[hybrid DFT (HSE06)] ZnPdP2O7 (Imma): calculated energy band gap = 2.06 eV
[optB86b-vdW] Sr2CdAs2 (Cmc2_1): calculated energy band gap = 0.59 eV
[hybrid DFT (HSE06)] Sr11(CN2)2N6 (P42/mnm): calculated energy band gap = 1.40 eV
[hybrid DFT (HSE06)] Gd24InGa7O48 (Cm): calculated energy band gap = 4.99 eV
[hybrid DFT (HSE06)] Zr7TiMo16O64 (C2/m): calculated energy band gap = 4.28 eV
[hybrid DFT (HSE06)] Cu2CdGeSeS3 (Cm): calculated energy band gap = 1.46 eV
[r²SCANh] Bi7InTi16O44 (P1): calculated energy band gap = 3.38 eV
[hybrid DFT (HSE06)] Ba2In2O5 (barium indium oxide) (Ima2): calculated energy band gap = 2.29 eV; vs expt.: optical gap 2.94 eV (at an unstated temperature, by diffuse reflectance spectroscopy, on a polycrystal)
[TASK] InGaSnO5 (P2/m): calculated energy band gap = 3.20 eV
[hybrid DFT (HSE06)] NaLi7Mg48Sc8O64 (I4/mmm): calculated energy band gap = 5.97 eV
[DFT (r2SCAN)] Cu5Sc5O13 (P1): calculated energy band gap = 0.24 eV
[r²SCANh] HgTi8Sn15O32 (Cm): calculated energy band gap = 1.70 eV
[r²SCANh] Ca7GeMo8O32 (P1): calculated energy band gap = 3.58 eV
[hybrid DFT (HSE06)] InSn2I5 (I4/mcm): calculated energy band gap = 1.83 eV
[GW (G₀W₀@r²SCAN)] K2ZnGe2O6 (C222_1), start: r²SCAN: calculated energy band gap = 6.00 eV
[r²SCAN+rVV10] Sc3ZnO (Pm-3m): calculated energy band gap = 0.00 eV